First-principles data

orthorhombic AlCl8Re (Cmcm) | r2SCAN+rVV10 | volume 25.8 Å³/atom
orthorhombic Ba2H5Rh (Pmn21) | DFT-r2SCAN | volume 16.3 Å³/atom
tetragonal MgNiO2 (P4/mmm) | DFT-HSE06 | volume 9.1 Å³/atom
hexagonal CoY (P63/mmc) | DFT-r2SCAN | volume 20.4 Å³/atom
monoclinic BrNaO6Sr2 (C2/m) | DFT-r2SCAN | volume 12.5 Å³/atom
paramontroseite O2V | DFT-r2SCAN | volume 10.6 Å³/atom [experiment: volume 11.21 Å³/atom (diffraction)]
tetragonal HNbO3Rb2 (I4mm) | DFT-r2SCAN | volume 16.7 Å³/atom
hexagonal C2NTa3 (P63/mmc) | DFT-r2SCAN | volume 11.0 Å³/atom